{"compound": "monoclinic K6Si2O7", "space_group": "P21/c, #14", "system": "+2.4% strain along [010], no Poisson relaxation", "method": "PET-OMAD-S (machine-learned potential)", "energy relative to the unstrained cell [meV/atom]": 2.310, "uniaxial stress, positive in tension [GPa]": 1.769}
{"compound": "rhombohedral In3GaH12", "space_group": "R-3m, #166", "method": "r²SCAN", "electron effective mass [m_e]": 0.28}
{"compound": "cubic Co2FeAl", "space_group": "Fm-3m, #225", "method": "GGA-PBE", "bulk modulus [GPa]": 189}
{"compound": "monoclinic Li2NiTiS4", "space_group": "P2/m, #10", "system": "-1% [001] uniaxial strain", "method": "GGA-PBEsol", "longest distance from Li to its first shell of neighbours [Å]": 2.975, "mean transverse strain [%]": 0.281}
{"compound": "trigonal In3GaAs4", "space_group": "P3m1, #156", "experimental value": "In0.75Ga0.25As (alloy, F-43m): band gap = 0.57 eV (12 K, band-to-band photoluminescence peak)", "method": "HSE", "calculated band gap [eV]": 0.39}
{"compound": "Al2PAs", "space_group": "R3m", "system": "at 6 GPa", "method": "PBE0@PBE", "calculated smallest direct gap [eV]": 3.567}
{"compound": "tetragonal AuBr", "space_group": "P42/ncm, #138", "system": "-1.2% (001) biaxial strain", "experimental value": "unstrained AuBr (P42/ncm): volume = 28.02 Å³/atom (diffraction)", "method": "PBE+D3(BJ)", "volume [Å³/atom]": 27.0}
{"compound": "InGa2AlO6", "space_group": "R3", "system": "+0.5% biaxial strain in the (0001) plane", "method": "PW91", "hole mass (harmonic mean over directions) [m_e]": 1.727}
{"compound": "In2SeS", "system": "2D sheet", "method": "GGA-PBE", "remark": "doubtful", "electron affinity [eV]": 4.77}
{"compound": "trigonal TaMoC2", "space_group": "P-3m1, #164", "method": "PET-OMAD-S (machine-learned potential)", "remark": "without LO-TO splitting", "highest zone-center phonon [cm-1]": 684}
{"compound": "orthorhombic Pb3Zr2TiO9", "space_group": "Amm2, #38", "system": "-3% (100) biaxial strain", "method": "GGA-PBE", "volume [Å³/atom]": 13.8}
{"compound": "tetragonal CuZnS2", "space_group": "P-4m2, #115", "system": "+2% (110) biaxial strain", "method": "PBE+D3(BJ)", "density of states within about 0.2 eV of the Fermi level [states/eV per atom]": 0.618, "mean Fermi velocity [10⁵ m/s]": 3.360, "energy relative to the unstrained cell [meV/atom]": 2.558, "mean in-plane stress, positive in tension [GPa]": 1.221}
{"compound": "tetragonal TaAl2", "space_group": "I41/amd, #141", "system": "at a pressure of 4 GPa", "method": "GGA-PBE", "volume [Å³/atom]": 15.8}
{"compound": "orthorhombic W2TeO9", "space_group": "Cmmm, #65", "system": "-2.4% [100] uniaxial strain", "method": "GGA-PBE", "remark": "doubtful", "electron effective mass [m_e]": 0.26}
{"compound": "trigonal Ge3BrI5", "space_group": "P3m1, #156", "method": "r²SCAN+rVV10", "volume [Å³/atom]": 34.6}
{"compound": "hexagonal InGaO3", "method": "GGA-PBEsol", "formation energy [eV/atom]": -1.79}